Computed values

Sn2GeSi5 in P1; PBE0 (remark: doubtful: it includes the strain energy of another functional's geometry); energy of mixing from Sn3Si5 and Ge3Si5 in the Cm structure 25.16 meV/atom
AgBiSCl2 in Cmcm, (100) surface, 4.0 Å film; GGA-PBEsol; mean distance to the nearest neighbour 2.511 Å; distance between the film's outermost nuclei 2.970 Å; shortest distance between two atoms 2.379 Å
monoclinic Mo$_2$S$_2$SeTe in Cm, #8, 2D sheet, number of layers: 2; HSE06@PBE (remark: doubtful); electron affinity 3.09 eV
Se in P3121, Cl substituting for Se, under -0.8% of biaxial strain in the (0001) plane, 1 in 27; GGA-PBE (remark: doubtful); substitution energy 0.24 eV
rhombohedral Mg$_2$GeHfO$_6$ in R3, #146; HSEsol; calculated widest gap near the Fermi level 5.796 eV; calculated gap between filled and empty levels 5.796 eV
HfZrTi2N4 in I-4m2, Mo substituting for Ti (site 1 of 2), 1 in 8; GGA-PBEsol; density of states within about 0.4 eV of the Fermi level 0.403 states/eV per atom
tetragonal Cu$_2$NF in P$\bar{4}$m2, #115, neutral fluorine vacancy (V$_\text{F}$), 32-atom simulation cell, with respect to the elemental phases; PET-MAD-S 1.6 (machine-learned potential); formation energy 3.78 eV
orthorhombic Ga$_8$PAs$_6$Sb in Pmm2, #25, neutral phosphorus antisite on the arsenic site (P$_\text{As}$) (site 3 of 3), 32-atom simulation cell, with respect to the elemental phases; PBE+D4 (remark: doubtful: it includes the strain energy of another functional's geometry); formation energy -0.16 eV
B1 potassium hydride, (001) surface, 22.4 Å thin film; HSE (remark: doubtful: the cell, or its vacuum, may be too small for this result); calculated smallest direct gap 4.364 eV
monoclinic Sn$_2$Pb$_5$S$_4$Se$_3$ in C2, #5, arsenic atom occupying a sulfur lattice site (As$_\text{S}$) (site 1 of 4), 1 out of 8; GGA-PBEsol; lattice constant a 7.265 Å; lattice constant b 29.57 Å; lattice constant c 4.174 Å; mean distance from the doped site to its 6 nearest neighbours 2.907 Å; change in volume per atom 0.004 %
cubic Al$_4$SbAs$_3$ in P$\bar{4}$3m, #215; r²SCAN; density 3.859 g/cm³; mean distance to the nearest neighbour 2.499 Å; lattice constant a 5.804 Å; mean distance from As to its 4 nearest neighbours 2.484 Å; mean distance from Sb to its 4 nearest neighbours 2.607 Å
AlBN2 in R3m, (11-20) surface, 7.2 Å film; GGA-PBE; ionization energy 4.83 eV
magnesium oxide, (110) surface, 10.4 Å thin film; GGA-PBE (remark: doubtful: it includes the strain energy of another functional's geometry); surface energy 2.16 J/m2; vs experiment: MgO (Fm-3m): mean surface energy 1.04 J/m² (total surface energy, extrapolated to 0 K, heat of solution)
cubic perovskite barium stannate; r2SCAN+D3(BJ); shear modulus (Hill average) 106.6 GPa; Young's modulus (Hill average) 263.9 GPa; elastic constant C11 311.0 GPa; elastic constant C12 96.67 GPa; elastic constant C44 106.2 GPa; Poisson's ratio (Hill average) 0.238; vs experiment: shear modulus 99.9 GPa (polycrystal, 95% dense, ultrasonic pulse-echo), Young's modulus 244 GPa (powder, ultrasonic pulse-echo), Poisson's ratio 0.22 (ceramic, 298 K, 95% dense, derived from measured E and G)
hexagonal MoVN$_2$ in P6$_3$/mmc, #194, neutral vanadium vacancy (Vac$_\text{V}$), supercell of 32 atoms; GGA-PBE; density of states within about 0.4 eV of the Fermi level 0.407 states/eV per atom; spin polarisation near the Fermi level 1.24 %; largest spin moment on one atom 0.404 μB
trigonal Si$_2$CGe in P3m1, #156; PET-OMAD-S (machine-learned potential); volume 15.0 Å³/atom